DFT results

PET-OMAD-S (machine-learned potential) predicts that GaAl7N8 (Cm) has an atomic volume of 10.6 Å³/atom.
PET-OMat-S (machine-learned potential) predicts that rhombohedral NiO (#166) has an atomic volume of 9.4 Å³/atom. When NiO (Fm-3m) is measured, the volume is 9.08 Å³/atom (diffraction).
DFT-PBE gives CuAu-ordered Ga₂SbAs (at 4 gigapascals) an atomic volume of 25.1 Å³/atom.
PBE+D3(BJ) gives tetragonal AlLaSe₃ (#119) an atomic volume of 29.3 Å³/atom.
GFN1-xTB (tight binding) predicts that orthorhombic MoWSe₄ (#59) (under uniaxial strain of -1.5% in the [001] direction) has an atomic volume of 19.1 Å³/atom.
rev-vdW-DF2 predicts that orthorhombic Sn₂SSe (#38) (-0.5% biaxial strain parallel to (001)) has an atomic volume of 25.3 Å³/atom.
PBEsol+D3 gives rhombohedral SnZnO₃ (#155) (-2% biaxial strain parallel to (0001)) an atomic volume of 11.2 Å³/atom.
PET-OMat-S (machine-learned potential) gives ScAlN2 (P-3m1) an atomic volume of 10.0 Å³/atom.
SevenNet-0 (machine-learned potential) predicts that tetragonal Al₂PtRh (#123) (remark: doubtful: it relaxed to a cell whose proportions differ from the given one's by over 8%) has an atomic volume of 14.0 Å³/atom.
SevenNet-l3i5 (machine-learned potential) predicts that rhombohedral In₄PAs₂Sb (#160) (+1% biaxial strain parallel to (0001)) has an atomic volume of 30.9 Å³/atom.
PBE+D3(BJ) predicts that orthorhombic AlCuF₄ (#65) (at 1 gigapascals) has an atomic volume of 11.9 Å³/atom.
PET-OMat-S (machine-learned potential) gives monoclinic ZnRu₂Sr₆O₁₂ (#12) (+2.25% biaxial strain parallel to (001)) an atomic volume of 14.7 Å³/atom.
DFT-r2SCAN predicts that rhombohedral Ga₅PAs₄ (#160) (+1.5% biaxial strain parallel to (0001)) has an atomic volume of 22.8 Å³/atom.
GFN1-xTB (tight binding) predicts that Ga4InN5 (R-3m) (-0.5% biaxial strain in the (0001) plane) has an atomic volume of 11.6 Å³/atom.
r2SCAN+rVV10 predicts that orthorhombic SnGeTe₄ (#36) has an atomic volume of 31.7 Å³/atom.
vdW-DF predicts that PbF2 (Fm-3m) has an atomic volume of 18.7 Å³/atom. As measured, it has a volume of 18.02 Å³/atom (diffraction).